Computed values

formula  space group  experiment  functional  remark  calculated band gap [eV]
TmCrO3  Pnma  band gap = 3.29 eV (powder, UV-Vis diffuse reflectance)  HSE  4f levels left out  4.45
cubic MgFeCr₄O₈  F-43m  -  HSE  -  2.72
monoclinic InTaO₃  C2/m  -  HSE  -  2.22
tetragonal BaAlGeF  P4/nmm  -  r²SCAN+rVV10  -  0.00
hexagonal boron triiodide  P6₃/m  -  HSE  -  3.53
LiCdInSe3  Cm  -  HSE  -  2.04
monoclinic MgZn₂(AsO₄)₂  P2₁/c  -  HSE  -  4.93
triclinic InSe₃  P1  -  r²SCAN+rVV10  -  0.90
orthorhombic Cu₂ZnSnSe₂S₂  Fmm2  -  r²SCAN  -  0.14
tetragonal MgMnSi  P4/nmm  -  r²SCAN  -  0.00
tetragonal Cs₂Ag₂TiS₄  P4₂/mcm  band gap = 2.44 eV (optical absorption)  HSE  -  2.38
CaZn2O3  Immm  -  HSE  -  2.96
MnFeGaO4  Imma  -  r²SCAN+U  -  1.05
ScInS3  I41/amd  -  HSEsol  -  2.39
rhombohedral Bi₂CoFeO₆  R3  -  HSE  -  2.96
orthorhombic Ag₂S₃  Fdd2  -  DD-r²SCANH with spin-orbit coupling  -  1.88
cubic CuMn₄GaS₈  F-43m  -  HSE  -  0.00
L11 PdAg  R-3m  -  r²SCAN  -  0.00
monoclinic SrReN₃  C2/c  -  an optimally tuned hybrid with spin-orbit coupling  -  3.18
LiNbO3-type zinc metatitanate  R3c  ZnTiO3 (R-3): band gap = 3.06 eV  HSE  -  4.54
rhombohedral ScIn₃S₆  R3  -  DD-r²SCANH with spin-orbit coupling  -  2.59
tetragonal Cs₂HgSe₂  I4/mmm  Cs2HgSe2 (Pbam): band gap = 2.9 eV (powder, diffuse reflectance)  HSEsol  -  2.69
orthorhombic Zr₂BN  Cmcm  -  HSE  -  0.00
tetragonal CaGa₂SnAs₄  I-42m  -  HSE  -  0.91
monoclinic Zn₃Al₂Te₆  C2  -  G0W0 with spin-orbit coupling  -  2.48
monoclinic AgZnInTe₃  Cc  -  HSE  -  1.21
Ga2SiSe  I-42d  -  r²SCANh  -  1.85
orthorhombic Al₅O₆(BO₃)  Cmc2₁  -  HSE  -  6.80
cubic perovskite barium metasilicate  -  -  r²SCAN  -  2.22
orthorhombic Ag₂HgGeSe₂S₂  Pmn2₁  -  HSE  -  1.04
K5AgI4  I4/mmm  -  HSE  -  2.07
pyroxene NaGe₂VO₆  -  -  HSE  -  3.35